Calculated properties

DFT-PBEsol predicts that Tl2Cs2BrCl5 [I4mm] (uniaxial strain ε = -1.2% along [100]) (remark: doubtful) has a hole effective mass (harmonic mean over directions) of 0.545 m_e.
DFT-PBE gives rock-salt yttrium antimonide [Fm-3m] a cell volume per atom of 29.9 Å³/atom. In the lab, YSb (Fm-3m) shows a volume of 29.28 Å³/atom (diffraction).
PET-OMAD-S (machine-learned potential) predicts that Al6GaBSb8 [P-42m] has a C44 of 37.10 GPa, a Voigt-Reuss-Hill Poisson ratio ν_VRH of 0.274, an empirical Vickers hardness estimate of 4.398 GPa, a longitudinal wave velocity of the polycrystalline aggregate of 4.509 km/s, a polycrystalline transverse sound velocity of 2.517 km/s and a ΘD (elastic) of 276.5 K.
rev-vdW-DF2 gives WPdTe4 [P-3m1] a ρ_calc of 8.370 g/cm³, an average nearest-neighbour interatomic distance of 2.736 angstrom, an a-axis length of 3.708 angstrom, a unit-cell parameter c of 13.34 angstrom and a mean distance d_avg of the 6 nearest atoms from the W site of 2.771 angstrom.
DFT-PBEsol gives Al4Ni3Co [P4/mmm] an a-axis length of 2.846 angstrom, a unit-cell parameter c of 11.46 angstrom, a ρ_calc of 6.132 g/cm³, an average nearest-neighbour interatomic distance of 2.467 angstrom, a shortest Al–neighbor distance in the first coordination shell of 2.457 angstrom and a longest Al bond length in the first coordination shell of 2.482 angstrom.
PW91 predicts that InSc2N3 [P-3m1] has an electron effective mass of 0.53 m_e.
DFT (LDA) gives PbGeNAs [P3m1] (remark: doubtful) an average electron speed at the Fermi level of 10.21 10⁵ m/s.
DFT-PBEsol predicts that lead dichloride [P42/mnm] (with the lattice vectors of PbBr2) has a Hill shear modulus of 8.44 GPa, a VRH-averaged elastic modulus E of 21.01 GPa, a C11 of 17.52 GPa, a C12 of 8.72 GPa and a C13 of 10.67 GPa. Measurements on unstrained PbCl2 (orthorhombic, Pnma) find a shear modulus of 10.24 GPa (single crystal, 298 K, isotropic Hill average from single-crystal elastic constants, Brillouin scattering).
DFT-r2SCAN predicts that Mg4CBr4 [I4/mmm] (3 GPa) has a cell volume per atom of 19.0 Å³/atom.
DFT (LDA) predicts that zinc-blende indium bismuthide (-1.6% equibiaxial strain in (110)) (remark: doubtful) has a density of states N(E) averaged over approximately EF ± 0.2 eV of 0.136 states/eV per atom.
DFT-PBEsol predicts that Pb3Hg2ZnTe6 [P3m1] (remark: doubtful) has an electron effective mass of 0.14 m_e.
DFT-PBEsol predicts that AlNi2Ti2Sb [R3m] (-0.8% equibiaxial strain in (0001)) has an a-axis length of 4.034 angstrom, a unit-cell parameter c of 20.17 angstrom, a ρ_calc of 6.342 g/cm³, an average nearest-neighbour interatomic distance of 2.437 angstrom, a shortest Ti–neighbor distance in the first coordination shell of 2.368 angstrom and a longest Ti bond length in the first coordination shell of 2.950 angstrom.